Calculated properties

ScTaTiFe$_{3}$ (space group I4/mmm, tetragonal) was studied in r2SCAN, where its atomic volume equals 13.8 A^3/atom.
LaLuZrGa$_{2}$ (space group I$\bar{4}$m2, tetragonal) (at 8 gigapascals) was studied in r2SCAN+SOC, where its N(E) within ~0.2 eV of E$_{F}$ equals 0.907 states/eV per atom.
AgSbS$_{2}$ (space group Pnma, orthorhombic) was studied in SevenNet-0+D3(BJ) (machine-learned potential), where its atomic volume equals 22.5 A^3/atom. Experimentally, AgSbS2 (C2/c) has a volume of 23.17 Å³/atom (diffraction).
NbIrCo$_{2}$ (space group P4/mmm, tetragonal) was studied in HSE06, where its Debye temperature derived from elastic moduli equals 521.4 K.